Computed values

Formula	Space group	System	Method	Result	experiment
cubic perovskite strontium hafnate	-	-	r2SCAN	calculated direct gap E_g^dir 4.59 eV	SrHfO3 (Pnma): band gap 6.1 eV (film, spectroscopic ellipsometry)
Fe2 Th1	P63/mmc	(10-10) face	r2SCAN	surface energy σ 1.35 J/m^2	-
O5 Sc1 Y1 Zr1	P4mm	-	r2SCAN	calculated band gap 3.67 eV	-
BaNiH4	Cmcm	-	the RPA on the volume (on r2SCAN's orbitals)	V_0 (RPA) 11.38 Å3/atom	-